Calculated properties

1. In5Ga3P3Sb5 (space group Pm), +2.4% biaxial strain in the (100) plane: PET-OMAD-S (machine-learned potential) atomic volume 29.3 Å^3/atom
2. cubic strontium hafnate (space group Pm-3m, cubic), at 8 GPa: PBEsol atomic volume 13.4 Å^3/atom
3. hcp aluminum, started as hcp: r2SCAN atomic volume 15.9 Å^3/atom [experimental value: Al (Fm-3m): volume = 16.41 Å³/atom (diffraction)]
4. NbWSe3Te (space group P3m1): rev-vdW-DF2 atomic volume 22.3 Å^3/atom
5. Na6ZnSb2 (space group C2/m): PBEsol atomic volume 27.7 Å^3/atom
6. TiWO5 (space group Pmn21), -1% biaxial strain in the (001) plane: PBE atomic volume 13.4 Å^3/atom
7. GeSi5N8 (space group Pm), +3% biaxial strain in the (001) plane: GFN1-xTB (tight binding) atomic volume 12.0 Å^3/atom
8. Ge<sub>2</sub>ZrSnO<sub>6</sub> (space group R3m, rhombohedral), at 6 GPa: PBEsol atomic volume 13.3 Å^3/atom
9. rock-salt sodium fluoride (space group Fm-3m, cubic): PET-OMat-S (machine-learned potential) atomic volume 12.9 Å^3/atom [experimental value: volume = 12.44 Å³/atom (303 K, diffraction)]
10. WMoRh3Al7 (space group P312): PBE atomic volume 14.9 Å^3/atom
11. CoAgCu2 (space group P4/mmm), at 7.5 GPa: LDA atomic volume 11.6 Å^3/atom
12. Ti<sub>2</sub>ZnNiO<sub>6</sub> (space group R3, rhombohedral), -3% uniaxial strain along [1-100]: SevenNet-0 (machine-learned potential) atomic volume 10.4 Å^3/atom
13. NiPtCo (space group Imm2, orthorhombic), +0.75% uniaxial strain along [100]: CHGNet 0.3.0 (machine-learned potential) atomic volume 12.6 Å^3/atom
14. Cu<sub>3</sub>NiIr<sub>2</sub>Co<sub>2</sub> (space group P1, triclinic), -0.8% biaxial strain in the (001) plane: PBE atomic volume 12.3 Å^3/atom
15. InLiCs<sub>2</sub>Cl<sub>6</sub> (space group Fm-3m, cubic): PET-OMat-S (machine-learned potential) atomic volume 28.9 Å^3/atom [experimental value: InLiCs2Cl6 (R-3m): volume = 28.02 Å³/atom (diffraction)]
16. MgAl2 (space group Fmmm): PET-OMat-S (machine-learned potential) atomic volume 18.2 Å^3/atom